Calculated properties

* monoclinic O5 Si1 W1 (#6), under biaxial strain of +0.5% in the (001) plane: HSE06@PBE calculated smallest direct gap 4.269 eV
* trigonal Mg1 O2 Zn1 (#156), under biaxial strain of -2.4% in the (0001) plane: AM05 calculated smallest direct gap 1.480 eV; vs experiment: Mg1 O2 Zn1 (alloy, P63mc): band gap 4.5 eV (film)
* Ba2TiSnO6 (Amm2), +0.8% uniaxial strain along [001]: AM05 calculated smallest direct gap 2.557 eV
* rhombohedral Cd2 Ge1 O6 Si1 (#146): r2SCAN calculated smallest direct gap 2.840 eV
* 15R-zinc sulfide: PBE calculated smallest direct gap 2.298 eV; vs experiment: ZnS (β, F-43m): band gap 3.6 eV (0 K)
* 3C-silicon carbide, under biaxial strain of +1% in the (001) plane: GW (G₀W₀@PBE) calculated smallest direct gap 5.543 eV; vs experiment: unstrained SiC (3C, F-43m): smallest direct gap 6.0 eV (298 K)
* SnS2, sheet: PBE calculated smallest direct gap 1.774 eV
* SnSiO4 (C2), -3% uniaxial strain along [001]: WC calculated smallest direct gap 2.883 eV
* trigonal Mo1 Se4 W1 (#164): LDA calculated smallest direct gap 1.335 eV; vs experiment: Mo1 Se4 W1 (alloy, P63/mmc): smallest direct gap 1.6 eV (80 K, reflectance)
* tetragonal Ba1 O6 Pb1 Zr2 (#123): LAK calculated smallest direct gap 3.960 eV
* orthorhombic N3 Sc2 Y1 (#71): HSE06 calculated smallest direct gap 1.621 eV
* CsKSe (F-43m): GW (G₀W₀@PBE) calculated smallest direct gap 3.804 eV
* Ga1 In1 Te2, 2D slab: MS2 calculated smallest direct gap 1.663 eV
* Mg2SSe (R3m): PBEsol calculated smallest direct gap 2.651 eV
* monoclinic Ge1 Hf1 O8 Si2 (#3), at the lattice parameters of HfSnSi2O8: PBE calculated smallest direct gap 2.822 eV
* orthorhombic Ge1 O4 Si1 (#65), +3% strain along the [010] axis, no transverse cell relaxation: HSE06 calculated smallest direct gap 4.289 eV